Calculated properties

In5Mg3TlTe12 (#82) / HSE / calculated energy gap 1.6 eV
In7Te10 (#155) / r²SCAN+rVV10 / magnetic moment 0.0 μB per atom
Al7As3P2S3 (#26), (110)-oriented surface / r²SCAN+rVV10 / surface energy per unit area 0.8 J/m²
magnesium germanium nitride (#122) / r²SCAN+rVV10 / formation energy -0.8 eV atom⁻¹
SrBaGe3 (#63) / r²SCAN / G 20 GPa / Young's modulus E 51 GPa
Cu2SiO3 (#71) / r²SCAN / magnetic moment 0.0 μB per atom
Si5O4N4 (#31), (001)-oriented surface / r²SCAN (remark: may be polar) / surface energy per unit area 2.3 J/m²
hcp zinc / r²SCAN+rVV10 / cell volume per atom 14 Å³/atom [experiment: volume 15.21 Å³/atom (diffraction)]
Mg3Ni5Pt (R-3m), (01-18) surface / r²SCAN / surface energy per unit area 1.7 J/m²
Zn2AuRh (#225) / r²SCAN / formation energy -0.3 eV atom⁻¹
Ca2Li3PN4 (#4) / r²SCAN / formation energy -1.1 eV atom⁻¹
CuAg5Na2O8 (#115) / r²SCAN / magnetic moment 0.0 μB per atom
Bi2InAu2 (#194), (10-10)-oriented surface / r²SCAN+rVV10 / surface energy per unit area 0.6 J/m²
InTiRh2 (#139) / r²SCAN / formation energy -0.8 eV atom⁻¹
CsIr2B2 (I4/mmm) / r²SCAN+rVV10 / formation energy 0.3 eV atom⁻¹
Zn2CuNi5N (#123), (001)-oriented surface / the study of adsorption in HSE06+D4 (starting from r²SCAN's structures) / E_ads(N) from HSE06+D4 -1.20 eV / E_ads(O) from HSE06+D4 -0.51 eV / HSE06-D4 adsorption energy of N relative to that of O -0.69 eV